- RhO2 (P42/mnm): optB86b-vdW DOS within ~0.4 eV of E_F 0.581 states/eV per atom
- SnGe2S3 (No. 156), (11-20) face, slab thickness = 3.8 Å: DFT (PBEsol) calculated E_g^dir 1.431 eV
- Al2PbGeI2 (P3m1), sheet, 1 layer: DFT (LDA) enthalpy of formation -0.25 eV per atom
- La, film with its surfaces parallel to the (10-10) planes, slab thickness of about 10 Å: DFT (LDA) DOS within ~0.2 eV of E_F 1.653 states/eV per atom
- BaCr2As2 (barium chromium arsenide) (No. 139), (101) face, slab thickness = 11.4 Å: DFT (r2SCAN) (remark: not the ground state) net magnetization 1.24 Bohr magnetons per atom
- ordered In0.6Ga0.4P0.8As0.2 (No. 44), (010) face, slab thickness = 8.1 Å: DFT (r2SCAN) ionization energy 5.25 eV
- diamond cubic Si (No. 227): HSE06@PBE calculated E_g^dir 3.301 eV [expt.: smallest direct gap 3.4 eV (300 K)]
- beta-InSe, 2D sheet, layer number N = 1: HSE06@PBE calculated band-gap energy 2.29 eV [expt.: bulk InSe (P63/mmc): band gap 1.34 eV (single crystal, 17 K, optical absorption edge)]
- Si5GeN8 (I-4), In substituting for Si (site 2 of 2), 10% In: PBE+D3(BJ) net magnetic moment of the simulation cell (spin only) 0.999 Bohr magnetons, max. atomic spin moment m_s 0.082 Bohr magnetons
- Rh2CoNi2Al5 (C2/m), (100) surface, 17.6 Å film: DFT (PBEsol) workfunction 4.40 eV
- ordered BaZr0.5Ti0.5O3 (No. 225), point defect V_{O}^{×}, 40-site supercell, all Δμ = 0 relative to the elemental phases: DFT (PBEsol) energy of formation 5.95 eV
- GaAlNP (No. 156), point defect N_{Ga}^{×}, 36-site supercell, all Δμ = 0 relative to the elemental phases: DFT (PBE) energy of formation 4.95 eV
- cubic RbBH4 (No. 216): DFT (PBE) (remark: doubtful) mean atomic volume 14.5 Å³/atom
- ZrBeSi (zirconium beryllium silicide) (No. 194): WC calculated occupied-unoccupied gap 0.000 eV
- YScO3 (yttrium scandium oxide) (No. 62), (100) face, slab thickness = 5.7 Å: DFT (PBE) electron affinity (EA) 2.54 eV
- zinc-blende InSb, (110) face, slab thickness = 4.6 Å: DFT (PBEsol) electron affinity (EA) 3.77 eV [expt.: electron affinity 4.59 eV (single crystal, (110) face, photoelectric threshold minus gap)]
- BiRuO3 (bismuth ruthenium oxide) (No. 161), point defect Sn_{Bi}, on 1 of 6 sublattice sites: AM05 (remark: doubtful: it includes the strain energy of another functional's geometry) substitution energy E_sub -0.38 eV
- ordered Sc0.75Al0.25N (No. 221): DFT (PBEsol) lattice parameter a 4.395 angstrom
- Co-Ni-Al compound Co2NiAl (No. 139), (100) face, slab thickness = 7.0 Å: DFT (LDA) net magnetization 0.73 Bohr magnetons per atom
- Cu3SbSe4 (I-42m), (100) surface, 14.3 Å film: DFT (r2SCAN) DOS within ~0.2 eV of E_F 0.539 states/eV per atom
- NbN (niobium nitride), film with its surfaces parallel to the (11-20) planes, ~8 Å thick, outermost Nb replaced by Zr: DFT (PBEsol) DOS within ~0.2 eV of E_F 0.664 states/eV per atom
- ordered W0.5Mo0.5Si2 (No. 12), (100) face, slab thickness = 15.7 Å: optB88-vdW DOS within ~0.2 eV of E_F 0.288 states/eV per atom
- cuprite Cu2O, (111) face, slab thickness = 7.5 Å: DFT (PBE) electron affinity (EA) 4.28 eV [expt.: Cu2O (cuprite, Pn-3m): electron affinity 3.1 eV (300 K, approximate)]
- rock-salt MgS, (001) face, slab thickness = 13.1 Å: PW91 electron affinity (EA) 2.83 eV
- PbF4 (I4/mmm), sheet, 1 layer: PBE+D3(BJ) electron effective mass m* 1.06 m₀
- AlGaN2 (Pca21): DFT (PBE) mean atomic volume 11.2 Å³/atom
- Ir-Rh compound Ir3Rh (No. 12), (010) face, slab thickness = 4.1 Å: DFT (PBEsol) surface energy per unit area 3.23 J/m²
- GeP, 2D sheet: DFT (r2SCAN) ionization energy 5.91 eV
- Sn2SiGe3N8 (Pm): PET-OMAD-S (machine-learned potential) mean atomic volume 13.4 Å³/atom
- orthorhombic PtSi (No. 62), (010) face, slab thickness = 9.0 Å: PET-MAD-S 1.6 (machine-learned potential) surface energy per unit area 1.60 J/m²
- WGeSi (Cmmm), (100) surface, 9.3 Å film: DFT (PBEsol) DOS within ~0.2 eV of E_F 0.555 states/eV per atom
- MoSSe (No. 187), point defect Ta_{Mo} (next to 6 S), on 1 of 8 sublattice sites: PET-OMat-S+D3(BJ) (machine-learned potential) substitution energy E_sub -0.76 eV